When the (101) surface of KFe2As2 [I4/mmm] (7.2 Å film) is calculated with PBE, the net spin moment is 0.7 μ_B/atom.

We ran HSE06@PBE on Ga2AlLuO6 [#8] and found that its calculated band gap Eg is 4.5 eV.

When ordered Hf0.5Ti0.5SnS4 [#1] is calculated with optB88-vdW, the density of electronic states g(E) within roughly 0.4 eV on either side of the Fermi level is 0.155 states/eV per atom.

We ran LDA on zirconium ditelluride [#164] and found that its formation energy per atom is -0.9 eV/atom. Measurements on ZrTe2 (P-3m1) find a formation enthalpy of -294.1 kJ/mol (powder, 298.15 K, fluorine combustion calorimetry).

When the (010) surface of HfTiSi4 [Amm2] (5.4 Å film) is calculated with PBE, the average nearest-neighbor distance is 2.521 Å, the separation of the film's two opposite outermost atomic planes is 3.877 Å and the shortest interatomic distance is 2.369 Å.

When a (001)-oriented slab of titanium carbide (around 11 angstroms thick, outermost titanium swapped out for niobium) is calculated with PBEsol, the work function is 3.6 eV.

We ran PBE on ordered GaP0.75As0.25 [#38] and found that its cell volume per atom is 22 Å³ per atom.

We ran PBEsol on the (010) face of ordered Ga0.8Al0.2As [#8] (d_slab = 8.0 Å) (remark: doubtful: it includes the strain energy of another functional's geometry) and found that its surface energy γ is 0.7 J/m^2.

We ran MACE-MPA-0 (machine-learned potential) on the (110) face of Cr2Nb2CN [#99] (d_slab = 8.6 Å) and found that its surface energy γ is 2.0 J/m^2.

When the (110) face of antifluorite dipotassium oxide (d_slab = 11.2 Å) is calculated with PBEsol, the electron affinity χ is 1.3 eV.

When MoCrSi2 [P21] is calculated with PET-OMat-S (machine-learned potential), the formation energy per atom is -0.3 eV/atom.

When Pt2Ge [P31m] is calculated with AM05, the density of electronic states g(E) within roughly 0.4 eV on either side of the Fermi level is 0.225 states/eV per atom.